Calculated properties

* orthorhombic Ba2SrTi3O9 (barium strontium titanium oxide) (Cmmm, #65): PBE volume 13 Å^3/atom
* orthorhombic LiCaCu4 intermetallic (Cmmm, #65), biaxial ε∥ = +1%, (100) plane: PBE volume 16 Å^3/atom
* cubic perovskite BaZrO3, uniaxial strain ∥ [111]: -0.8%: LDA volume 14 Å^3/atom [experiment: unstrained BaZrO3 (Pm-3m): volume = 14.73 Å³/atom (diffraction)]
* hexagonal BaSrZn2Ge2 (barium strontium zinc germanide) (P-6m2, #187): PBE volume 27 Å^3/atom
* hexagonal TaSe2 (tantalum selenide) (P6_3/mmc, #194), P = 1 GPa: optB88-vdW volume 22 Å^3/atom [experiment: TaSe2 (P63/mmc) at ambient pressure: volume = 21.58 Å³/atom (diffraction)]
* rhombohedral ordered Mg0.5Zn0.5O (R-3m, #166), biaxial ε∥ = -3%, (0001) plane: rev-vdW-DF2 volume 9 Å^3/atom
* NbNiSi (F-43m), at 3 GPa: revTPSS volume 15 Å^3/atom
* hexagonal Cs2Zn2Cl3Br3 (P-6m2, #187), biaxial ε∥ = -1.2%, (10-10) plane: PET-OMat-S (machine-learned potential) volume 32 Å^3/atom
* MgAg2 (Cmcm), at 4 GPa: MACE-MPA-0 (machine-learned potential) volume 17 Å^3/atom
* AlB7N8 (Cmm2), -1% uniaxial strain along [001]: GFN1-xTB (tight binding) volume 10 Å^3/atom
* tetragonal Ba2AuVO6 (barium gold vanadium oxide) (I4/mmm, #139): PBE+U volume 14 Å^3/atom
* tetragonal RuPdZnPb intermetallic (P4mm, #99), biaxial ε∥ = -1.6%, (001) plane: PET-MAD-S 1.6 (machine-learned potential) volume 16 Å^3/atom
* alabandite (MnS), P = 6 GPa: LDA (remark: not the ground state) volume 14 Å^3/atom [experiment: MnS (Fm-3m) at ambient pressure: volume = 17.82 Å³/atom (diffraction)]
* ZrCoBi (F-43m): LDA volume 19 Å^3/atom
* rhombohedral Li2Sb2O3Te3 (R3, #146), uniaxial strain ∥ [0001]: -3%: PBEsol volume 20 Å^3/atom
* orthorhombic Si2CGe (Pmn2_1, #31), biaxial ε∥ = +0.75%, (001) plane: PBEsol volume 15 Å^3/atom